Calculated properties

| Crystal | Space group | Case | experiment | Theory | Calculated minimum direct band gap [eV] |
|---|---|---|---|---|---|
| zinc-blende GaAs | F-43m | (110) surface, 14.1 Å film | bulk GaAs (cubic, F-43m): band gap 1.42 eV (direct) | HSE06@PBE | 1.544 |
| tetragonal ordered SrZr₀.₅Ti₀.₅O₃(100) surface | No. 87 | 5.6 Å thick | - | DFT (LDA) | 3.661 |
| rhombohedral ordered In₀.₂Ga₀.₂Al₀.₆As | No. 160 | - | - | DFT-HSE06 | 1.129 |
| B1 MgTe(001) surface | - | 11.9 Å thick | bulk MgTe (F-43m): band gap 3.6 eV | DFT (LDA) | 0.964 |
| orthorhombic Zn₂SnO₄(010) surface | No. 55 | 9.7 Å thick | - | HSE06@PBE | 3.268 |
| InP | - | (110)-oriented film, thickness ~8 Å, Sb replacing the outermost P atoms | - | DFT-r2SCAN | 1.055 |
| rhombohedral ordered In₀.₈Al₀.₂P₀.₆As₀.₄(112̄0) surface | No. 160 | 6.2 Å thick | - | r2SCAN+rVV10 | 0.923 |
| hexagonal Na₃Bi(0001) surface | No. 194 | 19.3 Å thick | Na3Bi (6-layer polytype, P63/mmc): band gap 0.07 eV (film, 4 layers, 4.5 K, scanning tunnelling spectroscopy) | LAK | 0.152 |
| rhombohedral Cs₂TiCl₃Br₃(112̄0) surface | No. 160 | 14.8 Å thick | - | DFT-HSE06 | 2.933 |
| zircon-type LuPO₄(110) surface | No. 141 | 9.6 Å thick | bulk LuPO4 (I41/amd): optical gap 8.6 eV (host exciton creation energy) | DFT-PBE | 4.669 |
| tetragonal ZrO₂(100) surface | - | 10.8 Å thick | ZrO2 (tetragonal, P42/nmc): smallest direct gap 5.87 eV (film, nanostructure, 5 nm layers in Al2O3 nanolaminate, Al2O3 absorption subtracted, optical transmission and reflection) | HSE06@PBE | 5.401 |
| rock-salt BaSe | - | - | smallest direct gap 3.66 eV (NaCl type, single crystal, 2 K, direct gap at X point) | DFT-r2SCAN | 2.614 |
| roquesite (CuInS₂) | - | (110) surface, 9.9 Å thick | bulk CuInS2 (I-42d): band gap 1.55 eV (bulk) | DFT-r2SCAN | 0.833 |
| monoclinic In₂Si₂O₇(110) surface | No. 12 | 5.2 Å thick | - | HSE06@PBE | 3.836 |
| Ge-III(001) surface | - | H-terminated 8.9 Å slab | - | DFT-HSE06 | 1.939 |
| scheelite-type HfGeO₄(001) surface | - | 5.2 Å thick | - | HSE06@PBE | 5.595 |
| rhombohedral ordered Sc₀.₅In₀.₅N(112̄0) surface | No. 166 | 6.5 Å thick | - | DFT-PBE | 0.448 |
| cubic CaSO₄(110) surface | No. 216 | 6.0 Å thick | - | HSE06@PBE | 6.878 |
| rock-salt SrTe(110) surface | No. 225 | 14.0 Å thick | bulk SrTe (Fm-3m): smallest direct gap 3.6 eV (optical spectroscopy) | HSE06+D3(BJ) | 2.324 |
| wurtzite InN | P63mc | (11-20) surface, 7.1 Å film | bulk InN (wurtzite, P63mc): band gap 0.7 eV (298 K, approximate) | HSE06+D3(BJ) | 1.405 |
| orthorhombic MgSiN₂ | - | - | MgSiN2 (Pna21): smallest direct gap 6.35 eV (film, optical transmittance) | HSE06@PBE | 5.755 |
| rhombohedral InSbSeTe₂ | No. 160 | two-dimensional structure, 1 ML | - | HSE03 | 1.024 |
| Ruddlesden–Popper Cs₂CdCl₄(100) surface | - | 13.4 Å thick | - | DFT-PBE | 3.253 |
| rhombohedral ordered PbS₀.₄Se₀.₄Te₀.₂(112̄0) surface | No. 166 | 4.3 Å thick | - | DFT-PBE | 1.539 |